AM05+SOC gives Zr$_5$C$_2$N$_3$ in R$\bar{3}$m a density of states within about 0.2 eV of the Fermi level of 0.253 states/eV per atom.

GGA-PBE gives Al$_3$Ge$_2$ in P4/mbm a volume of 18 Å³/atom.

LAK predicts that In$_3$BN$_4$ in P3m1 has an electron effective mass of 0.08 m_e.

GW (G₀W₀@PBE) predicts that ordered In$_{0.5}$Sc$_{0.5}$N in P3m1 has a calculated smallest direct gap of 2.212 eV.

MACE-MPA-0 (machine-learned potential) predicts that BaSrRu2O6 in P4/mmm has a bulk modulus of 165 GPa.

PBE+U gives BaCoGe$_2$O$_6$ in C2/c a largest spin moment on one atom of 2.730 μB.

PBEsol+D3 predicts that a sheet of GeSnI4 has an electron affinity of 3.8 eV.

Experiment gives unstrained BN (P63/mmc) a volume of 9.04 Å³/atom (diffraction). DFT-LDA gives hexagonal boron nitride (biaxially strained by +0.75% in the (0001) plane) a volume of 9 Å³/atom.